Calculated properties

1. ScInGaN3 (P3m1): DFT (PBE) (remark: without LO-TO splitting) top zone-centre optical mode 643 1/cm
2. Au4PbSiP4 (Amm2, orthorhombic): PET-OMat-S (machine-learned potential) (remark: without LO-TO splitting) top zone-centre optical mode 504 1/cm
3. CsK (Pm-3m, cubic), -3% isotropic strain within the (001) plane: DFT (PBEsol) (remark: doubtful: the differences between the cells may be largely numerical noise or rounding; without LO-TO splitting) top zone-centre optical mode 59 1/cm
4. 2H-SiC, -1.5% isotropic strain within the (10-10) plane: DFT (PBEsol) (remark: without LO-TO splitting) top zone-centre optical mode 857 1/cm [measured: unstrained SiC (3-layer polytype, F-43m): highest zone-centre phonon = 795 cm⁻¹ (Raman)]
5. Mg2CdZnO4 (Pm, monoclinic), +0.8% isotropic strain within the (001) plane: DFT (PBEsol) (remark: without LO-TO splitting) top zone-centre optical mode 574 1/cm
6. In2PAs (Pmn2_1, orthorhombic): DFT (LDA) (remark: without LO-TO splitting) top zone-centre optical mode 323 1/cm
7. L10 NiFe (P4/mmm), +1.6% uniaxial strain along [001], other dimensions held: EAM (force field) (remark: without LO-TO splitting) top zone-centre optical mode 283 1/cm
8. BaPO2I (Cmcm, orthorhombic): DFT (PBEsol) (remark: without LO-TO splitting) top zone-centre optical mode 679 1/cm
9. Li4AgCuP2 (R3m, rhombohedral): PET-MAD-S 1.6 (machine-learned potential) (remark: without LO-TO splitting) top zone-centre optical mode 451 1/cm
10. SiBr3 (C2/m, monoclinic), strained +3.38% in shear between [100] and [010]: CHGNet 0.3.0+D3(BJ) (machine-learned potential) (remark: without LO-TO splitting) top zone-centre optical mode 428 1/cm
11. CdI2-type HfSe2: optB88-vdW (remark: without LO-TO splitting) top zone-centre optical mode 220 1/cm
12. 2H-Ag, -1.2% isotropic strain within the (0001) plane: EAM (force field) (remark: without LO-TO splitting) top zone-centre optical mode 170 1/cm